When LiGaS2 (Pna21) is measured, the band gap is 4.15 eV.
Task: estimate the DD-RSH-CAM with spin-orbit coupling result for LiGaS2 (lithium thiogallate) in Pna21.
Answer: calculated electronic band gap 5.11 eV

Experimentally, Si3N4 (P31c) has an optical gap of 5.6 eV (powder, diffuse reflectance edge).
Task: estimate the HSE06 result for α-silicon nitride.
Answer: calculated electronic band gap 6.14 eV

Measurements on Ca3Ti2O7 (Cmc21) find a band gap of 3.94 eV (single crystal, 300 K, optical absorption).
Task: estimate the r2SCANh result for Ruddlesden-Popper Ca3Ti2O7.
Answer: calculated electronic band gap 3.77 eV

Task: estimate the HSE06 result for ordered TeBr0.5Cl0.5 in C2/m.
Answer: calculated electronic band gap 1.44 eV

When KYGeS4 (P21) is measured, the band gap is 3.15 eV.
Q: What does DD-r2SCANH with spin-orbit coupling give for KYGeS4 in P21?
A: The calculated electronic band gap is 4.31 eV.

As measured, SrTa2O6 (Pnma) has a band gap of 4.4 eV (orthorhombic).
Q: What does DD-r2SCANH with spin-orbit coupling give for α-strontium metatantalate?
A: The calculated electronic band gap is 5.70 eV.

Task: estimate the HSE06 result for ordered Ga0.25Al1.75O3 in R-3.
Answer: calculated electronic band gap 7.47 eV

Task: estimate the G0W0 with spin-orbit coupling result for Zn(N3)2 (zinc azide) in C2.
Answer: calculated electronic band gap 7.08 eV

Q: What does r2SCAN+rVV10 give for K4BeAs2 in R-3m?
A: The calculated electronic band gap is 1.31 eV.

Q: What does r2SCANh give for Zn2GaO2N in Cmc21?
A: The calculated electronic band gap is 2.40 eV.

Task: estimate the HSE06 result for Ge3MoO6 in C2/c.
Answer: calculated electronic band gap 2.78 eV

Task: estimate the HSE06 result for ordered Mg0.25Zn0.75Se in I-42m.
Answer: calculated electronic band gap 2.74 eV

Q: What does HSE06 give for Mg3Zr2O7 in Cmcm?
A: The calculated electronic band gap is 4.63 eV.

Q: What does r2SCAN+rVV10 give for Y3ZrO6 in R-3?
A: The calculated electronic band gap is 0.16 eV.

Q: What does G0W0 with spin-orbit coupling give for Lu2Zr2O7 in C2/m?
A: The calculated electronic band gap is 6.14 eV.

Task: estimate the r²SCAN result for Nb3Mo3Ge2 in R32.
Answer: calculated electronic band gap 0.00 eV

Task: estimate the r2SCAN+U+rVV10 result for BaCo(PO4)F in P212121.
Answer: calculated electronic band gap 3.65 eV

Experimentally, CuAlS2 (I-42d) has a band gap of 3.5 eV (optical absorption and thermoreflectance).
Task: estimate the HSE06 result for chalcopyrite copper aluminum disulfide in I-42d.
Answer: calculated electronic band gap 3.16 eV

Q: What does HSE06 give for MgB2O4 (magnesium metaborate) in Pbcn?
A: The calculated electronic band gap is 7.12 eV.

Q: What does r²SCAN give for MnFe3Al4 in I4/mmm?
A: The calculated electronic band gap is 0.00 eV.

Task: estimate the HSE06+D3 result for Ag2CdSiTe4 in I-42m.
Answer: calculated electronic band gap 1.24 eV

Task: estimate the HSE06 result for CaPt3O6 in Cmmm.
Answer: calculated electronic band gap 1.11 eV

In experiments on LiNbO3 (trigonal, R3c), the band gap is 4.0 eV.
Task: estimate the B3LYP result for paraelectric lithium niobate.
Answer: calculated electronic band gap 4.23 eV

Q: What does HSE06 give for HfSnSi4O12 in C2/c?
A: The calculated electronic band gap is 5.26 eV.

Q: What does DD-r2SCANH with spin-orbit coupling give for Y3CuGeSe7 in P63?
A: The calculated electronic band gap is 2.08 eV.

Task: estimate the r²SCAN result for Ti3Ru in Immm.
Answer: calculated electronic band gap 0.00 eV

Experimentally, CaTa2O6 (phase not stated) has a band gap of 4.0 eV.
Q: What does HSE06 give for CaTa2O6 in Pnma?
A: The calculated electronic band gap is 5.15 eV.

Q: What does r²SCAN give for Fe2Al3Si in Fd-3m?
A: The calculated electronic band gap is 0.00 eV.

Q: What does r²SCAN give for double perovskite Sr2NdBiO6 (remark: 4f levels left out)?
A: The calculated electronic band gap is 2.54 eV.

Q: What does HSE06 with spin-orbit coupling give for CuHg2BSe4 in I-4?
A: The calculated electronic band gap is 0.66 eV.

Task: estimate the PBE0 result for Ca3Al2O6 (tricalcium aluminate) in I4/mmm.
Answer: calculated electronic band gap 4.94 eV

Q: What does HSE06 give for RbNa2HoI6 in C2 (remark: 4f levels left out)?
A: The calculated electronic band gap is 4.51 eV.